β-GaSe [P63/mmc], (0001) surface
functional: r2SCAN+rVV10
VBM depth below vacuum: 5.7 eV
experiment: GaSe (phase not stated): ionisation energy = 5.4 eV

MoFeB [Pnma]
functional: r2SCAN meta-GGA
incompressibility: 265 GPa

Ca<sub>3</sub>MgTe<sub>4</sub> [Pm-3m]
functional: r2SCAN+rVV10
formation energy per atom: -1.7 eV/atom

ZnBe<sub>2</sub>Se<sub>3</sub> [Cc]
functional: a hybrid's calculation of manganese's light (HSE06 ΔSCF on r2SCAN+U's structure, scaled to measurement)
Mn²⁺ photoluminescence (PL) energy: 2.051 eV

Ni3Sn-type lanthanum trialuminide
functional: r2SCAN meta-GGA
average vacancy-set energy: 2.02 eV

RaSr3Ca4Co4(PO4)8 [P1]
functional: r2SCAN+U
incompressibility: 80 GPa

SrMg<sub>2</sub>Ga<sub>2</sub>N<sub>4</sub> [Cm]
functional: HSE06 with spin-orbit coupling where it matters, at 300 K
HSE06 hole DOS mass: 3.57 mₑ

Sr<sub>2</sub>CuF<sub>6</sub> [Cmce]
functional: r2SCAN+U (on a learned potential's structures, which DFT didn't relax again where its forces were small, with any size correction from that potential's own relaxations)
remark: here with no correction for the supercell's size
fluorine vacancy migration energy for three-dimensional diffusion: 0.75 eV

Sr<sub>7</sub>MgZr<sub>8</sub>(BO<sub>3</sub>)<sub>16</sub> [R-3], no spin
functional: r2SCAN0
formation energy per atom: -3.2 eV/atom

ScMn<sub>6</sub>Sn<sub>4</sub>Ge<sub>2</sub> [P6/mmm]
functional: r2SCAN meta-GGA
largest local moment: 3.44 μB
magnetisation μ<sub>0M</sub>: 0.00 T
abs((N_↑ − N_↓)/(N_↑ + N_↓)) at E<sub>F</sub>: 0.00 %
energetic preference for ferromagnetism over the lowest-lying alternative ordering: -16 meV per magnetic atom

La<sub>16</sub>Pd<sub>15</sub>ZnSb<sub>32</sub> [I-42m]
functional: r2SCAN+rVV10
volume per atom: 26 Å³/atom

ordered Mg<sub>1.875</sub>Zn<sub>0.125</sub>C [F-43m]
functional: r2SCANh
volume per atom: 13 Å³/atom